Calculated properties

compound; symmetry; system; functional; mean atomic volume [A^3/atom]; observed
Ti2RuSi2; Immm; -; PBEsol; 14.5; -
BaCu2O2; I4_1/amd; -; WC; 16.0; volume 16.48 Å³/atom (diffraction)
CuZnSb; Cmcm; -; LDA; 18.3; -
InGa2AlP4; P-4m2; +1% (001) biaxial strain; optB86b-vdW; 22.0; -
Rb2LaBiTeS3; Pm; -; HSE06; 32.5; -
SiSO; I212121; -; PBEsol; 18.3; -
SiGe7; I-42m; -; r²SCAN+rVV10+SOC; 22.2; -
zircon-type scandium vanadate; -; at 8 GPa; MACE-MPA-0 (machine-learned potential); 11.7; ScVO4 (I41/amd) at ambient pressure: volume 11.79 Å³/atom (296 K, diffraction)